Computed values

## 4H-silicon carbide (P63mc), +1.2% biaxial strain in the (0001) plane
HSE06@PBE results
calculated band gap: 3.17 eV
experiment: unstrained SiC (4H, P63mc): band gap = 3.26 eV (300 K)

## As1 Ga3 P2 (P3m1), +1.6% biaxial strain in the (0001) plane
LDA+SOC results
mean electron mass: 0.17 m_e

## gallium aluminum arsenide (GaAlAs2) (P3m1)
PBE+D3(BJ) results
remark: without LO-TO splitting
top optical phonon: 360 cm-1

## barium tin zirconium oxide (BaSnZr2O6) (Pmm2), +0.5% biaxial strain in the (001) plane
PBE0@PBE results
calculated band gap: 4.82 eV

## Ge1 Hf2 N4 (P21/m)
DFT (PBEsol) results
volume: 14.5 Å³/atom

## Bi1 Sb1 Se1 Te2, two-dimensional crystal, +3% uniaxial strain in its plane, at right angles to a shortest lattice vector
PBE0@PBE results
calculated smallest direct gap: 1.782 eV

## niobium carbide (P63/mmc)
TPSS results
density of states within about 0.2 eV of the Fermi level: 0.517 states/eV per atom
mean Fermi velocity: 4.239 10⁵ m/s

## calcium iron antimonide (Ca5Fe2Sb6) (Pbam)
DFT (PBE) results
volume: 28.8 Å³/atom

## barium hafnium zirconium oxide (Ba3HfZr2O9) (Cmmm)
DFT (PBEsol) results
calculated band gap: 3.21 eV

## Cl6 Cs2 Ge1 Sn1 (P4/mmm), at 8 GPa
DFT (LDA) results
volume: 24.9 Å³/atom

## Mo2 S1 Se3, two-dimensional crystal, +2.25% biaxial strain in its plane
DFT (r2SCAN) results
remark: doubtful
electron affinity: 4.30 eV

## B1 barium sulfide
rSCAN results
energy of formation: -2.41 eV/atom
experiment: formation enthalpy = -460 kJ/mol (298 K)

## ErCoTl4 intermetallic (Cmcm)
DFT (PBE) results
energy of formation: 0.09 eV/atom

## Al2 As1 Sb1 (P-4m2)
DFT (PBEsol) results
remark: doubtful
mean electronic relative permittivity: 11.27
long-wavelength refractive index (mean over directions): 3.357

## Cd3 S1 Se1 Te1 (Cm), Cm order with 57% unlike pairs
PBE+D3(BJ) results
volume: 29.7 Å³/atom

## rock-salt tin monosulfide
DFT (PBE) results
volume: 25.3 Å³/atom
experiment: volume = 24.39 Å³/atom (diffraction)